{"compound": "LaLuAl2O6", "space_group": "P-3m1", "method": "DFT (PBE)", "remark": "doubtful", "c [Å]": 11.46, "average distance from the Lu site to its 6 nearest neighbors [Å]": 2.273}
{"compound": "TaMoS4", "space_group": "P-3m1", "system": "+0.8% equibiaxial strain in (10-10)", "method": "PBE+D3(BJ)", "c [Å]": 24.21, "D_calc [g/cm³]": 6.131, "mean NN distance [Å]": 2.431, "d_min(Mo–first shell) [Å]": 2.413, "longest Mo bond length in the first coordination shell [Å]": 2.422, "strain along the (10-10) plane normal [%]": -0.273}
{"compound": "PbSnS2", "space_group": "R-3m", "system": "+1.5% equibiaxial strain in (11-20)", "method": "DFT (PBEsol)", "c [Å]": 20.48, "D_calc [g/cm³]": 6.441, "mean NN distance [Å]": 2.900, "d_min(S–first shell) [Å]": 2.883, "longest S bond length in the first coordination shell [Å]": 2.988, "strain along the (11-20) plane normal [%]": -1.119, "experiment": "unstrained PbSnS2 (teallite, Pnma): density 6.36 g/cm³ (measured specific gravity)"}
{"compound": "TiSiO4 (titanium orthosilicate)", "space_group": "Pmc2_1", "method": "DFT (PBE)", "remark": "doubtful", "c [Å]": 5.337, "average distance from the Ti site to its 4 nearest neighbors [Å]": 1.814}
{"compound": "tetragonal barium dioxide", "method": "DFT (PBEsol)", "remark": "doubtful", "c [Å]": 6.752, "experiment": "a = 3.807, c = 6.83 Å"}
{"compound": "Na2TaBiO6", "space_group": "P4/mmm", "system": "-2% [100] uniaxial strain", "method": "DFT (PBE)", "c [Å]": 8.184, "D_calc [g/cm³]": 6.600, "mean NN distance [Å]": 2.154, "d_min(Bi–first shell) [Å]": 2.000, "longest Bi bond length in the first coordination shell [Å]": 2.129, "mean lateral strain ε_lat [%]": 0.166}
{"compound": "MoP", "space_group": "P-6m2", "system": "+1.2% uniaxial strain along [11-20]", "method": "DFT (PBE)", "c [Å]": 3.186, "D_calc [g/cm³]": 7.207, "mean NN distance [Å]": 2.459, "d_min(P–first shell) [Å]": 2.459, "longest P bond length in the first coordination shell [Å]": 2.466, "mean lateral strain ε_lat [%]": -0.290, "experiment": "unstrained MoP (P-6m2): density 7.34 g/cm³; unstrained MoP (WC type, P-6m2): a = 3.23, c = 3.2 Å"}
{"compound": "TiMoN2", "space_group": "P-6m2", "system": "-1% equibiaxial strain in (10-10)", "method": "DFT (PBEsol)", "c [Å]": 5.474, "D_calc [g/cm³]": 7.497, "mean NN distance [Å]": 2.123, "d_min(Ti–first shell) [Å]": 2.144, "longest Ti bond length in the first coordination shell [Å]": 2.152, "strain along the (10-10) plane normal [%]": 0.591}
{"compound": "CuBiOTe", "space_group": "P4/nmm", "system": "-1% equibiaxial strain in (100)", "method": "DFT (r2SCAN)", "c [Å]": 9.544, "D_calc [g/cm³]": 8.936, "mean NN distance [Å]": 2.488, "d_min(Te–first shell) [Å]": 2.636, "longest Te bond length in the first coordination shell [Å]": 2.642, "strain along the (100) plane normal [%]": 0.783, "experiment": "unstrained CuBiOTe (P4/nmm): a = 4.04, c = 9.52 Å (powder)"}
{"compound": "LaYAl2O6", "space_group": "I-42m", "system": "+1.6% [100] uniaxial strain", "method": "DFT (PBE)", "c [Å]": 7.561, "D_calc [g/cm³]": 5.785, "mean NN distance [Å]": 2.011, "d_min(Y–first shell) [Å]": 2.350, "longest Y bond length in the first coordination shell [Å]": 2.350, "mean lateral strain ε_lat [%]": -0.337}
{"compound": "AlPO4 (aluminium orthophosphate)", "space_group": "I-4", "system": "+1.2% [110] uniaxial strain", "method": "DFT (PBEsol)", "c [Å]": 7.398, "D_calc [g/cm³]": 2.116, "mean NN distance [Å]": 1.568, "d_min(O–first shell) [Å]": 1.533, "longest O bond length in the first coordination shell [Å]": 1.533, "mean lateral strain ε_lat [%]": -0.012, "experiment": "unstrained AlPO4 (trigonal, P3121): density 2.56 g/cm³ (single crystal, 298 K)"}
{"compound": "Mg5LaY4", "space_group": "P4/mmm", "system": "-1.5% [100] uniaxial strain", "method": "DFT (PBE)", "c [Å]": 19.42, "D_calc [g/cm³]": 3.643, "mean NN distance [Å]": 3.301, "d_min(La–first shell) [Å]": 3.435, "longest La bond length in the first coordination shell [Å]": 4.018, "mean lateral strain ε_lat [%]": 0.625}
{"compound": "TiTaO4", "space_group": "I-4m2", "system": "+2% uniaxial strain along [100]", "method": "DFT (PBE)", "c [Å]": 9.779, "D_calc [g/cm³]": 6.379, "mean NN distance [Å]": 1.994, "d_min(O–first shell) [Å]": 1.975, "longest O bond length in the first coordination shell [Å]": 2.126, "mean lateral strain ε_lat [%]": -1.061}
{"compound": "In6WO12", "space_group": "R-3", "system": "+0.5% [1-100] uniaxial strain", "method": "DFT (r2SCAN)", "c [Å]": 8.961, "D_calc [g/cm³]": 7.493, "mean NN distance [Å]": 2.026, "d_min(O–first shell) [Å]": 1.930, "longest O bond length in the first coordination shell [Å]": 2.256, "mean lateral strain ε_lat [%]": -0.166, "experiment": "unstrained In6WO12 (R-3): a = 9.494, c = 8.952 Å"}
{"compound": "Ag2ZnPbS4", "space_group": "I-42m", "system": "+2.4% equibiaxial strain in (100)", "method": "DFT (PBE)", "c [Å]": 12.30, "D_calc [g/cm³]": 5.197, "mean NN distance [Å]": 2.455, "d_min(S–first shell) [Å]": 2.385, "longest S bond length in the first coordination shell [Å]": 2.610, "strain along the (100) plane normal [%]": -3.561}
{"compound": "Pt2CuIn", "space_group": "P4/mmm", "system": "+1% [100] uniaxial strain", "method": "DFT (PBE)", "c [Å]": 3.816, "D_calc [g/cm³]": 14.84, "mean NN distance [Å]": 2.785, "d_min(Pt–first shell) [Å]": 2.785, "longest Pt bond length in the first coordination shell [Å]": 2.887, "mean lateral strain ε_lat [%]": -0.374}
{"compound": "Fe3Co", "space_group": "R-3m", "system": "+1% [11-20] uniaxial strain", "method": "DFT (PBE)", "c [Å]": 24.20, "D_calc [g/cm³]": 8.671, "mean NN distance [Å]": 2.466, "d_min(Co–first shell) [Å]": 2.484, "longest Co bond length in the first coordination shell [Å]": 2.508, "mean lateral strain ε_lat [%]": -0.213}
{"compound": "WCu", "space_group": "P4/nmm", "system": "+1.6% equibiaxial strain in (100)", "method": "DFT (PBEsol)", "c [Å]": 5.583, "D_calc [g/cm³]": 14.61, "mean NN distance [Å]": 2.575, "d_min(W–first shell) [Å]": 2.627, "longest W bond length in the first coordination shell [Å]": 3.228, "strain along the (100) plane normal [%]": -1.793}
{"compound": "Ga3Al2N5", "space_group": "I-4m2", "system": "-1% [100] uniaxial strain", "method": "DFT (PBE)", "c [Å]": 22.55, "D_calc [g/cm³]": 4.912, "mean NN distance [Å]": 1.934, "d_min(Al–first shell) [Å]": 1.906, "longest Al bond length in the first coordination shell [Å]": 1.918, "mean lateral strain ε_lat [%]": 0.238}
{"compound": "Tb2BiO2", "space_group": "I4/mmm", "system": "-1.5% equibiaxial strain in (100)", "method": "DFT (PBE)", "c [Å]": 13.45, "D_calc [g/cm³]": 9.002, "mean NN distance [Å]": 2.506, "d_min(O–first shell) [Å]": 2.241, "longest O bond length in the first coordination shell [Å]": 2.264, "strain along the (100) plane normal [%]": 1.116, "experiment": "unstrained Tb2BiO2 (ThCr2Si2 type, I4/mmm): a = 3.9, c = 13.326 Å (nominal starting composition Tb2O1.6Bi1.4, powder XRD Rietveld)"}
{"compound": "Ti3Ta3Al2C4", "space_group": "P3m1", "system": "-0.5% equibiaxial strain in (10-10)", "method": "DFT (PBE)", "c [Å]": 18.69, "D_calc [g/cm³]": 8.450, "mean NN distance [Å]": 2.261, "d_min(C–first shell) [Å]": 2.081, "longest C bond length in the first coordination shell [Å]": 2.218, "strain along the (10-10) plane normal [%]": 0.296}
{"compound": "TaNb2Ru3", "space_group": "P4/mmm", "system": "-3.6% equibiaxial strain in (100)", "method": "DFT (PBE)", "c [Å]": 9.890, "D_calc [g/cm³]": 11.81, "mean NN distance [Å]": 2.719, "d_min(Ta–first shell) [Å]": 2.703, "longest Ta bond length in the first coordination shell [Å]": 2.703, "strain along the (100) plane normal [%]": 5.515}
{"compound": "NbP", "space_group": "I41md", "system": "+1% biaxial strain in the (100) plane", "method": "DFT (PBEsol)", "c [Å]": 11.40, "D_calc [g/cm³]": 6.547, "mean NN distance [Å]": 2.527, "d_min(Nb–first shell) [Å]": 2.524, "longest Nb bond length in the first coordination shell [Å]": 2.532, "strain along the (100) plane normal [%]": -0.861, "experiment": "unstrained NbP (I41md): density 6.504 g/cm³ (X-ray); unstrained NbP (β, I41md): a = 3.34, c = 11.408 Å"}
{"compound": "RbSn2PCl6", "space_group": "P4/mmm", "system": "-2.4% equibiaxial strain in (100)", "method": "DFT (PBEsol)", "c [Å]": 10.53, "D_calc [g/cm³]": 3.246, "mean NN distance [Å]": 2.827, "d_min(P–first shell) [Å]": 3.711, "longest P bond length in the first coordination shell [Å]": 3.975, "strain along the (100) plane normal [%]": 0.753}
{"compound": "LaCrGe3", "space_group": "P6_3/mmc", "system": "-1.5% equibiaxial strain in (10-10)", "method": "DFT (PBEsol)", "c [Å]": 5.567, "D_calc [g/cm³]": 7.541, "mean NN distance [Å]": 2.568, "d_min(Ge–first shell) [Å]": 2.446, "longest Ge bond length in the first coordination shell [Å]": 2.621, "strain along the (10-10) plane normal [%]": 0.813, "experiment": "unstrained LaCrGe3 (P63/mmc): a = 6.2, c = 5.766 Å (295 K, diffraction)"}
{"compound": "Nb2CN", "space_group": "P4/mmm", "system": "+4.5% [100] uniaxial strain", "method": "DFT (r2SCAN)", "c [Å]": 4.417, "D_calc [g/cm³]": 7.858, "mean NN distance [Å]": 2.209, "d_min(N–first shell) [Å]": 2.209, "longest N bond length in the first coordination shell [Å]": 2.253, "mean lateral strain ε_lat [%]": -1.246}
{"compound": "BaMg2P2", "space_group": "P-3m1", "system": "+1.2% equibiaxial strain in (10-10)", "method": "DFT (PBE)", "c [Å]": 7.711, "D_calc [g/cm³]": 3.186, "mean NN distance [Å]": 2.774, "d_min(P–first shell) [Å]": 2.641, "longest P bond length in the first coordination shell [Å]": 2.660, "strain along the (10-10) plane normal [%]": -0.681, "experiment": "unstrained BaMg2P2 (P-3m1): c = 7.58 Å (powder, Guinier X-ray diffraction)"}
{"compound": "FeCo3Ni3Ge", "space_group": "P4mm", "system": "-2.4% [100] uniaxial strain", "method": "DFT (PBEsol)", "c [Å]": 7.025, "D_calc [g/cm³]": 9.348, "mean NN distance [Å]": 2.435, "d_min(Ge–first shell) [Å]": 2.468, "longest Ge bond length in the first coordination shell [Å]": 2.528, "mean lateral strain ε_lat [%]": 0.981}
{"compound": "Bi3Se4", "space_group": "R-3m", "system": "-0.8% uniaxial strain along [1-100]", "method": "PBE+D3(BJ)", "c [Å]": 36.70, "D_calc [g/cm³]": 7.894, "mean NN distance [Å]": 2.905, "d_min(Se–first shell) [Å]": 2.856, "longest Se bond length in the first coordination shell [Å]": 3.153, "mean lateral strain ε_lat [%]": 0.449, "experiment": "unstrained Bi3Se4 (rhombohedral, related to tetradymite, R-3m): a = 4.23, c = 40.5 Å (hexagonal axes, electron diffraction)"}
{"compound": "Pd8PI", "space_group": "P-4", "system": "-1% [110] uniaxial strain", "method": "DFT (PBE)", "c [Å]": 5.929, "D_calc [g/cm³]": 10.14, "mean NN distance [Å]": 2.405, "d_min(Pd–first shell) [Å]": 2.345, "longest Pd bond length in the first coordination shell [Å]": 2.421, "mean lateral strain ε_lat [%]": 0.401}
{"compound": "Y2CuGa8", "space_group": "P4/mmm", "system": "-0.5% uniaxial strain along [100]", "method": "DFT (r2SCAN)", "c [Å]": 10.92, "D_calc [g/cm³]": 6.596, "mean NN distance [Å]": 2.752, "d_min(Cu–first shell) [Å]": 2.514, "longest Cu bond length in the first coordination shell [Å]": 2.525, "mean lateral strain ε_lat [%]": 0.140}
{"compound": "CsPbBrCl2", "space_group": "P4/mmm", "system": "-1% equibiaxial strain in (100)", "method": "DFT (r2SCAN)", "c [Å]": 5.899, "D_calc [g/cm³]": 4.337, "mean NN distance [Å]": 3.078, "d_min(Cl–first shell) [Å]": 2.804, "longest Cl bond length in the first coordination shell [Å]": 2.841, "strain along the (100) plane normal [%]": 0.300}